Computed values

compound, space group, case, expt., method, remark, work function [eV]
(100) RuAuGe2 surface, "Pmn2_1, no. 31", 5.5 Å slab, -, DFT-LDA, -, 4.9
WS2, -, "vanadium on the tungsten site in a sheet, 8.33% V doping", -, DFT-LDA, -, 5.9
(10-11) hcp Zr surface, -, 14.8 Å slab, Zr (P63/mmc): work function 4.1 eV (thermionic emission), r²SCAN, -, 3.8
(100) ThCu2Si2 surface, "I4/mmm, no. 139", 8.2 Å slab, -, r2SCAN+D3(BJ)-ATM, -, 4.1
ZrPt, -, "(001) slab, thickness ≈ 8 Å", -, GGA-PBEsol, -, 4.2
(001) Ir surface, -, 15.3 Å slab, "work function 5.67 eV (fcc, single crystal, (001) face)", vdW-DF-C09, -, 5.2
Zn3SiSe, "P3m1, no. 156", "2D form, 3 layers thick", -, DFT-LDA, doubtful, 4.8
(100) MgZn4O5 surface, "C2/m, no. 12", 8.7 Å slab, -, DFT-LDA, -, 5.0
WMoSe2Te2, "Pmn2_1, no. 31", "2D form, 3 layers thick", -, PBE+D3(BJ), doubtful, 4.2
Hf2Ta2S4TeSe3, -, 2D form, -, GGA-PBE, doubtful, 4.9
(110) rocksalt NbC surface, -, 9.4 Å slab, NbC (Fm-3m): work function 3.8 eV, GGA-PBE, -, 3.8
(11-20) Si2CGe surface, "R3m, no. 160", 8.4 Å slab, -, GGA-PBEsol, -, 4.4
(010) Nb2AsP surface, "Imm2, no. 44", 15.3 Å slab, -, r²SCAN, -, 4.6
B2 ZrRu, Pm-3m, "(110) surface, 18.3 Å film", -, r²SCAN, -, 4.2
W2MoSi6, C2/m, "(100) surface, 11.7 Å film", -, GGA-PBEsol, -, 4.5
NbWSi4, -, "(010) film, about 12 Å thick ({001} on the underlying tetragonal axes)", -, GGA-PBEsol, -, 4.4
(001) simple cubic Ge surface, -, 16.3 Å slab, "Ge (diamond, Fd-3m): work function 4.7 eV ((001) face, UPS)", RPBE, -, 4.0
(001) MnP-type IrSi surface, -, 6.3 Å slab, IrSi (Pnma): work function 5.08 eV (photoemission in UHV), DFT-LDA, -, 5.0
(010) HfPtSi surface, "Pnma, no. 62", 7.7 Å slab, -, GGA-PBEsol, -, 4.6
Ge3C, P3m1, "(11-20) surface, 3.6 Å film", -, GGA-PBE, -, 4.3
(010) Zr3WRu2Si3 surface, "Amm2, no. 38", 17.8 Å slab, -, r²SCAN, -, 3.9
(100) CoNiSi4 surface, "C2/m, no. 12", 12.3 Å slab, -, DFT-LDA, -, 5.0
TiSnS2Se2, "Cm, no. 8", "2D form, 1 layer thick", -, DFT-LDA, doubtful, 6.1
(11-20) hcp Y surface, -, 7.2 Å slab, Y (P63/mmc): work function 3.1 eV (photoelectric measurement), GGA-PBE, -, 2.9
GeSb, Fm-3m, "(001) surface, 5.7 Å film", -, MS2, -, 4.6
FeCoPd, I4mm, "(100) surface, 5.8 Å film", -, GGA-PBE, -, 4.6
Cu3Sn, P63/mmc, "(0001) surface, 8.5 Å film", -, PBE+D3(BJ), -, 4.4
CoNiGeSi3, -, "(11-20) slab, approximately 8 Å thick, with Ir on the outermost Co sites", -, GGA-PBE, -, 4.9
TiPtSi2, Pmn21, "(100) surface, 6.0 Å film", -, GGA-PBEsol, -, 4.6
(010) Pt2GeSi surface, "Pmc2_1, no. 26", 11.9 Å slab, -, r²SCAN, -, 4.7
Al, Fm-3m, "(111) surface, 20.9 Å film", "work function 4.3 eV (single crystal, (111) face)", DFT-LDA, -, 4.2
(110) B2 FeAl surface, -, 8.0 Å slab, -, GGA-PBEsol, -, 4.6